Calculated properties

PBE+D2 gives GeSc₄Te₇ [P3̄m1] a V/N of 28.8 Å^3/atom.
MACE-MPA-0 (machine-learned potential) gives HfZr₂TiSi₄ [Pm] (+2.4% biaxial strain in the (100) plane) a V/N of 17.4 Å^3/atom.
DFT-PBEsol gives BaCaTi₂O₆ [Imm2] (+2% biaxial strain in the (100) plane) a V/N of 12.6 Å^3/atom.
MS2 predicts that LiPdGa6 [P4/mmm] has a V/N of 17.9 Å^3/atom.
PET-OMat-S (machine-learned potential) gives Be₂Cd₃S₄Te [I4̄m2] a V/N of 22.5 Å^3/atom.
MACE-MPA-0 (machine-learned potential) predicts that CoAl [P3̄m1] has a V/N of 12.8 Å^3/atom.
DFT-PBEsol gives Ta2Nb3N5 [C2/m] (at 8 GPa) a V/N of 10.3 Å^3/atom.
DFT (LDA) gives GeY₂Sb₂Te₇ [P3m1] (+1.5% biaxial strain in the (0001) plane) a V/N of 31.0 Å^3/atom.
PET-OMAD-S+D3(BJ) (machine-learned potential) predicts that alpha-BeCl2 [Ibam] (+1.5% uniaxial strain along [001]) has a V/N of 20.9 Å^3/atom. In the lab, unstrained BeCl2 (Ibam) shows a volume of 22.58 Å³/atom (diffraction).
DFT-r2SCAN predicts that Sr₂SnNbO₆ [P4/mmm] has a V/N of 13.4 Å^3/atom.
DFT-PBE predicts that Ti₂WC₂Si [P6₃mc] has a V/N of 12.0 Å^3/atom.
DFT-PBE gives Cs₄HgCdTe₂ [R3̄m] (-2% biaxial strain in the (0001) plane) a V/N of 46.2 Å^3/atom.
PBE+D3(BJ) gives GaAl₂P₃ [P3m1] a V/N of 20.3 Å^3/atom.
vdW-DF gives C15 MgZn₂ [Fd3̄m] a V/N of 16.9 Å^3/atom. Experimentally, MgZn2 (P63/mmc) has a volume of 16.23 Å³/atom (diffraction).
DFT-PBE predicts that InBP₂ [R3m] (-2% biaxial strain in the (0001) plane) has a V/N of 17.9 Å^3/atom.
LAK predicts that GeSb₂Se₄ [R3̄m] has a V/N of 26.4 Å^3/atom.
SevenNet-0 (machine-learned potential) gives KCrAs₂O₇ [C2] (-4.5% biaxial strain in the (001) plane) (remark: doubtful: the cells may differ in a second way, such as a distortion that only some of them made, so their differences needn't come from the stated change) a V/N of 18.3 Å^3/atom.
DFT-r2SCAN predicts that RuPdNi₂Ge₄ [Pm] (-1.5% biaxial strain in the (001) plane) has a V/N of 14.2 Å^3/atom.
CHGNet 0.3.0 (machine-learned potential) predicts that ordered In₀.₅Ga₀.₅Te [I4/mcm] (+2.4% biaxial strain in the (001) plane) has a V/N of 32.7 Å^3/atom.
PBE+D3(BJ) predicts that HfPtS₂Se₂ [P3̄m1] has a V/N of 20.7 Å^3/atom.
SevenNet-l3i5 (machine-learned potential) predicts that Ba₂ZrTiO₆ [P4/mmm] (+1.6% uniaxial strain along [110]) has a V/N of 14.4 Å^3/atom.
SevenNet-0 (machine-learned potential) gives ordered CdSe₀.₅Te₀.₅ [Pmn2₁] a V/N of 33.1 Å^3/atom.
rev-vdW-DF2 gives TaMo2ReS8 [Pmm2] (-1% biaxial strain in the (010) plane) a V/N of 17.5 Å^3/atom.
DFT-PBE gives CaMg₂Al₂ [Cm] a V/N of 24.5 Å^3/atom.